Computed values

Within DFT (PBEsol), a neutral Ta monovacancy (V_Ta) in NbTaLi2O6 (R3) (calculated in a cell of 40 atoms) is found to have a total spin moment per cell of 5 μ_B and a maximum atom-resolved spin moment of 0.821 μ_B.

Within DFT (PBEsol), Bi2O2Te (I4/mmm) is found to have a lattice parameter a of 3.968 Å, a length of lattice vector c of 12.62 Å, a density of 9.653 g/cm3, a mean NN distance of 2.548 Å and a shortest nearest-neighbor distance of 2.335 Å. Experiment gives it a = 3.98, c = 12.7 Å (tetragonal layered).

Within DFT (PBEsol), Ge-site B (B_Ge) (site 2 of 2) in SnGe2WO8 (Cmm2) (1/4 substitution) is found to have a lattice parameter a of 6.532 Å, a b lattice parameter of 6.509 Å, a length of lattice vector c of 6.219 Å, a ⟨d⟩ from the doped site to its 6 NNs of 2.030 Å and a relative change in mean atomic volume of 1.785 %.

Within DFT (PBE), the (110) facet of L10 CuNi (d_slab = 10.5 Å) (remark: doubtful) is found to have a density of states within about 0.2 eV of the Fermi energy of 1.339 states/eV per atom.

Hf-site vanadium in ordered Hf0.5Ti0.5N (P4/mmm) (1/8 substitution) was studied in DFT (r2SCAN), where its lattice parameter a equals 3.097 Å, its length of lattice vector c equals 4.366 Å, its ⟨d⟩ from the doped site to its 6 NNs equals 2.173 Å and its relative change in mean atomic volume equals -1.592 %.

Within DFT (PBEsol), the (11-20) surface of GaAl2P3 (P3m1) (7.7 Å film) is found to have an electron affinity of 4.40 eV.

Br-site Te (Te_Br) (site 4 of 12) in Nb2LiNaBr12 (Pc) (1/24 substitution) was studied in r2SCAN+D3(BJ) (remark: doubtful: it includes the strain energy of another functional's geometry), where its substitution energy equals 2.40 eV.

ordered Si0.25Ge0.75O2 (P1) was studied in DFT (PBEsol), where its highest zone-center phonon frequency of the computed cell equals 1031 cm⁻¹ and its alloy formation enthalpy from the P1 parent compounds SiO2 and GeO2 equals 12.94 meV per atom.

Within r2SCAN+rVV10, the (010) facet of AlGaO3 (Cc) (d_slab = 8.4 Å) is found to have a calculated minimum direct band gap of 3.728 eV. As measured, AlGaO3 (alloy, R-3c) has a band gap of 6.45 eV (film, XPS energy-loss onset).

Pd-site Au (Au_Pd) (site 1 of 3) in Pd4Pt2Si3 (Amm2) (1/16 substitution) was studied in LAK (remark: doubtful: it includes the strain energy of another functional's geometry), where its substitution energy equals 1.20 eV.

The (11-20) facet of ordered Cd0.5Hg0.5Te (P3m1) (d_slab = 4.6 Å) was studied in DFT (PBEsol), where its electron affinity equals 3.43 eV.

Within DFT (PBEsol), the (110) facet of AlAgRuTi (F-43m) (d_slab = 8.9 Å) (remark: doubtful: it includes the strain energy of another functional's geometry) is found to have a γ_surf of 1.76 J/m².

ordered Sn0.25Si0.25Ge0.5 (P3m1) was studied in PET-OMat-S (machine-learned potential), where its volume per atom equals 25.8 Å³ per atom.

Within PBE+D3(BJ), a neutral Se monovacancy (V_Se) (next to 3 Ti) in MoTiSe4 (P-6m2) (calculated in a cell of 24 atoms) is found to have a mean outward NN displacement Δr around the defect of 0.253 Å and a largest displacement of a host atom of 0.611 Å.

Within DFT (r2SCAN), a neutral O monovacancy (V_O) in NiO (P4_2/mmc) (calculated in a cell of 32 atoms) is found to have a mean outward NN displacement Δr around the defect of -0.117 Å and a largest displacement of a host atom of 0.122 Å.

The (11-20) facet of Ga3PAsSb (P3m1) (d_slab = 4.1 Å) was studied in hybrid DFT (HSE06), where its calculated band gap equals 2.13 eV.

The (010) facet of TiHfSiGe (Pm) (d_slab = 16.5 Å) was studied in DFT (PBEsol), where its mean NN distance equals 2.537 Å, its height difference between the highest and lowest nuclei in the film equals 15.14 Å and its shortest nearest-neighbor distance equals 2.440 Å.

Within SCAN, Si substituting for Ga in zinc-blende GaN (F-43m) (1 in 16) is found to have a calculated largest eigenvalue gap in the neighborhood of the Fermi level of 2.057 eV and a calculated ε(lowest unoccupied) − ε(highest occupied) of 0.000 eV. In the lab, undoped GaN (zincblende, F-43m) shows a band gap of 3.24 eV (300 K, direct).

Within hybrid DFT (HSE06), Sr2SbCl (P3m1) is found to have a calculated largest eigenvalue gap in the neighborhood of the Fermi level of 1.891 eV and a calculated ε(lowest unoccupied) − ε(highest occupied) of 1.891 eV.

Within RPBE, the (100) surface of YNi2B2C (I4/mmm) (5.3 Å film) is found to have a density of states within about 0.2 eV of the Fermi energy of 0.515 states/eV per atom.

Within PET-OMat-S (machine-learned potential), NiCuAl (Cm) is found to have a volume per atom of 12.2 Å³ per atom.

Si-site Cu (Cu_Si) (next to 3 Co, 6 Si and 1 Ti) in NiCoTiSi6 (P3m1) (1/24 substitution) was studied in PET-MAD-S 1.6 (machine-learned potential), where its substitution energy equals 0.76 eV.

Within DFT (PBEsol), tetragonal InTlSe2 is found to have a calculated band gap of 0.40 eV. Experiment gives InTlSe2 (I4/mcm) a band gap of 1.1 eV.

Within HSE06+D3(BJ), CuAgTi3TeP6O24 (R3) is found to have a calculated band gap of 2.57 eV.

Within DFT (PBEsol), the (10-10) facet of RbCs3Br2I2 (R-3m) (d_slab = 4.5 Å) is found to have a γ_surf of 0.17 J/m².

Neutral W on the Ti site (W_Ti) in WTaTiN3 (P3m1) (calculated in a cell of 24 atoms) was studied in DFT (r2SCAN), where its mean outward NN displacement Δr around the defect equals -0.015 Å and its largest displacement of a host atom equals 0.033 Å.

InAgI4 (P2/m) was studied in PBE+D3(BJ), where its avg. interlayer spacing equals 6.712 Å.

A neutral O monovacancy (V_O) in Sc2O2S (P6_3/mmc) (30-atom cell, μ_i = μ_i(pure element)) was studied in DFT (r2SCAN), where its energy of formation equals 6.29 eV.

SiO2 (P6422) was studied in DFT (LDA) (remark: doubtful: it includes the strain energy of another functional's geometry), where its ΔE_f equals -3.11 eV/atom. When SiO2 (c II, P3121) is measured, the formation enthalpy is -910.7 kJ/mol (298.15 K, crystalline form stable below 848 K).

A neutral Mo vacancy (next to 3 S and 3 Se) in Mo2S3Se (P3m1) (24-atom cell) was studied in PBE+D3(BJ), where its mean outward NN displacement Δr around the defect equals -0.054 Å and its largest displacement of a host atom equals 0.100 Å.

Within DFT (PBEsol), LaScGe (I4/mmm) is found to have a calculated band gap of 0.00 eV.

The (010) surface of MgCd3S4 (P21/m) (3.8 Å film) was studied in PBEsol+D3 (remark: doubtful: it includes the strain energy of another functional's geometry), where its γ_surf equals 0.87 J/m².